Q: What does PBEsol+D3(BJ) give for ZnTe in F-43m, no. 216 (uniaxial ε_[001] = +2.4%, ε⊥ = 0)?
A: The calculated bandgap energy is 1.44 eV.
In experiments on unstrained ZnTe (F-43m), the band gap is 2.39 eV (2 K).

Q: What does HSE06 hybrid DFT give for Ga4PSb3 in P-4m2?
A: The calculated bandgap energy is 0.86 eV.

Task: estimate the HSE12s result for Zr6NiGa2 in P-62m, no. 189.
Answer: calculated bandgap energy 0.00 eV

Q: What does evGW@r²SCAN give for MgGa2SiN4 in I-42m, no. 121?
A: The calculated bandgap energy is 4.92 eV.

Q: What does HSE06 hybrid DFT give for CSi3 in R-3m, no. 166?
A: The calculated bandgap energy is 0.00 eV.

Q: What does DD-RSH-CAM give for KAgO2 in C2/m, no. 12?
A: The calculated bandgap energy is 3.95 eV.

Q: What does TM give for AgCd2AlTe4 in I-42m, no. 121 ((001) in-plane biaxial strain of -1.5%)?
A: The calculated bandgap energy is 1.28 eV.

Task: estimate the B3PW91 result for Y2C3N6 in C2/m, no. 12.
Answer: calculated bandgap energy 3.96 eV

Q: What does HSE06 hybrid DFT give for CdRh2O4 spinel (lattice parameters set to ZnRh2O4 values)?
A: The calculated bandgap energy is 2.94 eV.

Task: estimate the PBEsol+D3 result for RbNaZn2Sb2 in P-3m1, no. 164 (lattice parameters set to RbNaZn2As2 values).
Answer: calculated bandgap energy 0.42 eV

Task: estimate the DFT-LDA result for ZnAlBTe4 in I-4.
Answer: calculated bandgap energy 1.55 eV

Task: estimate the HSE06 hybrid DFT result for Zr3N4 in R-3m, no. 166.
Answer: calculated bandgap energy 1.90 eV
As measured, Zr3N4 (cubic (c-Zr3N4), I-43d) has a band gap of 1.6 eV.